DFT results

We ran r2SCAN on seligmannite (PbCuAsS$_{3}$) and found that its clamped-ion dielectric permittivity ε(∞) is 8.40.
When Zn$_{3}$P$_{2}$S$_{8}$ (P$\bar{4}$n2) is calculated with r2SCAN+rVV10, the cell volume per atom is 21.0 A^3/atom. When it is measured, the volume is 21.31 Å³/atom (diffraction).
When Cr$_{3}$C$_{2}$ (Pnma) is calculated with vdW-DF2, the shear modulus of a randomly oriented polycrystal is 136 GPa, the isotropic Young's modulus is 349 GPa, the effective isotropic Poisson ratio is 0.285, the single-crystal elastic constant C11 is 386 GPa, the single-crystal elastic constant C12 is 181 GPa and the single-crystal elastic constant C13 is 212 GPa. In experiments on it, the shear modulus is 182 GPa (polycrystal, ultrasonic interferometry), the Young's modulus is 373 GPa (orthorhombic, ceramic) and the Poisson's ratio is 0.28.
When ZnTa2O6 (P42/mnm) is calculated with r2SCAN0, the calculated E$_{gap}$ is 5.64 eV. As measured, ZnTa2O6 (Pbcn) has a band gap of 4.36 eV.